DFT results

| compound | symmetry | functional | result | experiment |
|---|---|---|---|---|
| NiMo2O6 | #60 | r²SCAN+U | V/N 11 Å3/atom | - |
| MoO2I2 | #15 | r²SCAN+D4 | V/N 25 Å3/atom | - |
| paramelaconite (Cu4O3) | - | r2SCAN meta-GGA | V/N 12 Å3/atom | volume = 12.09 Å³/atom (diffraction) |
| K3SbTe3Se | #160 | HSE06 with spin-orbit coupling | HSE06 spin splitting at the conduction band minimum 2 meV; HSE06 conduction-band-edge Rashba constant 0.13 eV Å; single-axis share of the spin texture at the conduction band minimum in HSE06 50 %; overall uniaxial spin fraction at the conduction band minimum in HSE06 50 %; valley splitting at the valence band maximum (HSE06) 0.000 meV; difference between the minimum direct gap and the fundamental gap (HSE06+SOC) 0.00 eV | - |
| La2SiO4 | #2 | r2SCAN meta-GGA | ΔH_f -3.3 eV per atom | - |
| Al2SiO5 | #59 | r²SCAN, quasi-harmonic to first order | r²SCAN orientation-averaged coefficient of linear thermal expansion at 300 K 5.0 ×10⁻⁶ K⁻¹; mean α_L (r²SCAN, 300–1000 K) 6.9 ×10⁻⁶ K⁻¹; mode-averaged Grüneisen parameter at 300 K calculated with the r²SCAN functional 0.91; r2SCAN thermal pressure coefficient at 300 K 2.47 MPa/K; coefficient of thermal expansion α_a in the a direction at 300 K calculated with r2SCAN 4.5 ×10⁻⁶ K⁻¹; linear thermal expansion coefficient along the b axis at 300 K (r2SCAN) 4.9 ×10⁻⁶ K⁻¹ | Al2SiO5 (andalusite, Pnnm): Grüneisen parameter = 1.283 (298 K); Al2SiO5 (sillimanite, Pnma): linear thermal expansion coefficient = 6.58 10⁻⁶/K (293 K), linear thermal expansion coefficient = 6 10⁻⁶/K (298 to 1173 K) |
| Mo3GaC2 | Pmc21 | r2SCAN meta-GGA | V/N 13 Å3/atom | - |
| Ni5B3 | P4/mmm | r2SCAN meta-GGA | V/N 9 Å3/atom | - |